With r2SCAN meta-GGA, we obtain for MnTiAs in Pnma a D$_{calc}$ of 6.74 g/cc, a formation energy with respect to competing phases of -54 meV atom⁻¹, a crystal binding energy relative to isolated atoms of 4.35 eV/atom and a DOS at E$_{F}$ of 0.26 per eV per atom.
With r2SCAN meta-GGA, we obtain for Fe2Al2Si3 in Pc a volume per atom of 13.3 Å^3/atom.
With r2SCAN+U, we obtain for WBiO$_{4}$ in P2$_{1}$ a heat of formation of -1.87 eV/atom.
With r2SCAN+rVV10, we obtain for PtBiS$_{3}$ in P$\bar{1}$ a heat of formation of -0.34 eV/atom.
With HSEsol, we obtain for Sn$_{3}$InMgRb$_{3}$ in P2$_{1}$2$_{1}$2$_{1}$ a calculated min. direct gap of 1.37 eV, a calculated SOC-corrected band gap of 1.26 eV, a D$_{calc}$ of 3.83 g/cc and a formation energy with respect to competing phases of 43 meV atom⁻¹.
Calculations on SiSe$_{3}$ in Pc with r2SCAN+rVV10 yield a calculated band gap of 1.09 eV.
With r2SCAN+rVV10, we obtain for MnHoPS in Cmc2$_{1}$ a volume per atom of 21.3 Å^3/atom.
When FeNdO3 (Pnma) is measured, the formation enthalpy is -1358 kJ/mol (298.15 K, solid-state electrochemical cells and DSC). With r2SCAN meta-GGA, we obtain for neodymium orthoferrite (FeNdO$_{3}$) a heat of formation of -2.75 eV/atom.
Calculations on TiMgLuH$_{7}$ in P$\bar{3}$ with r2SCAN+rVV10 yield a heat of formation of -0.46 eV/atom.
Calculations on CoMoF6 in R-3 with r2SCAN+U+rVV10 yield a D$_{calc}$ of 4.40 g/cc and a formation energy with respect to competing phases of -26 meV atom⁻¹.
Calculations on KSbTe$_{2}$ in C2/c with vdW-DF-cx yield a magnetic moment per atom of 0.00 μ_B/atom.
With r2SCAN meta-GGA, we obtain for CuMoSi$_{2}$ in P4/nmm a D$_{calc}$ of 6.70 g/cc, a formation energy with respect to competing phases of 131 meV atom⁻¹, a crystal binding energy relative to isolated atoms of 4.94 eV/atom and a DOS at E$_{F}$ of 0.40 per eV per atom.
With r2SCAN with spin-orbit coupling, self-consistent, we obtain for ThHf2Fe9 in P63/mmc a self-consistent r2SCAN magnetocrystalline anisotropy constant K of 3.39 MJ/m³ and a self-consistent r2SCAN magnetic anisotropy energy per magnetic atom of 0.417 meV.
Calculations on CaTa2O6 in Pmc21 with HSE06 hybrid DFT yield a calculated min. direct gap of 4.57 eV.
Calculations on Cu2FeGaS4 in I-42m with r2SCAN meta-GGA yield a magnetic moment per atom of 0.00 μ_B/atom.
With r2SCAN meta-GGA, we obtain for MoMgO$_{4}$ in P$\bar{1}$ a magnetic moment per atom of 0.00 μ_B/atom.
Calculations on VMg$_{4}$O$_{5}$ in P$\bar{3}$m1 with r2SCAN meta-GGA yield a K$_{0}$ of 169 GPa.
With r2SCAN+U, we obtain for CrMn$_{5}$O$_{6}$ in P4$_{2}$/mmc a volume per atom of 12.9 Å^3/atom.
Calculations on GaLaCa$_{3}$Sb$_{4}$ in Immm with r2SCAN meta-GGA yield a magnetic moment per atom of 0.00 μ_B/atom.
With r2SCAN meta-GGA, we obtain for NiCrC in Pmn2$_{1}$ a magnetic moment per atom of 0.00 μ_B/atom.
Calculations on AlZr$_{6}$Ge in P$\bar{4}$ with r2SCAN meta-GGA yield a D$_{calc}$ of 6.23 g/cc, a formation energy with respect to competing phases of 56 meV atom⁻¹, a crystal binding energy relative to isolated atoms of 5.60 eV/atom and a DOS at E$_{F}$ of 0.97 per eV per atom.
With r2SCAN+rVV10, we obtain for Au3IrOF4 in Cmme (remark: the magnetic order is undecided) a magnetic moment per atom of 0.10 μ_B/atom.
Calculations on MoTcP2 in P-6m2 with r2SCAN meta-GGA yield a D$_{calc}$ of 7.49 g/cc, a crystal binding energy relative to isolated atoms of 5.29 eV/atom and a DOS at E$_{F}$ of 0.419 per eV per atom.
With r2SCAN meta-GGA, we obtain for MnW$_{6}$Nb$_{2}$ (01$\bar{1}$1) in P$\bar{3}$m1 a surface energy of 3.27 J m-2.
With r2SCAN meta-GGA, we obtain for Ir$_{3}$Cr$_{2}$Ti in I4$_{1}$/amd a volume per atom of 14.1 Å^3/atom.
With r2SCAN meta-GGA, we obtain for CrV2O7 in I-4m2 (remark: the magnetic order is undecided) a maximum on-site magnetic moment of 1.70 Bohr magnetons, a J$_{s}$ of 0.21 T, a magnitude of the spin polarization at the Fermi level of 95 % and a ferromagnetic stabilization energy relative to the lowest competing magnetic order of 1 meV per magnetic atom.
With r2SCAN+U+rVV10, we obtain for CoWO7Se in Pbcm a heat of formation of -1.41 eV/atom.
Calculations on FeSc2S4 in Fd-3m with r2SCAN meta-GGA yield a heat of formation of -1.70 eV/atom.
With r2SCAN+rVV10, we obtain for Li3In3Sn5 in P63mc a D$_{calc}$ of 5.46 g/cc, a formation energy with respect to competing phases of 37 meV atom⁻¹, a crystal binding energy relative to isolated atoms of 2.92 eV/atom and a DOS at E$_{F}$ of 0.07 per eV per atom.
With r2SCAN+rVV10, we obtain for Cu4SnO4 in P1 a heat of formation of -0.91 eV/atom.
Experimentally, FeAsO4 (P21/c) has a formation enthalpy of -899 kJ/mol, or -1.553 eV/atom (298.15 K, calorimetry). With r2SCAN+U+rVV10, we obtain for FeAsO$_{4}$ in C222$_{1}$ a heat of formation of -1.46 eV/atom.
Calculations on InAg$_{3}$GeO$_{5}$ in Cm with r2SCAN meta-GGA yield a D$_{calc}$ of 7.33 g/cc, a formation energy with respect to competing phases of 27 meV atom⁻¹ and a crystal binding energy relative to isolated atoms of 3.97 eV/atom.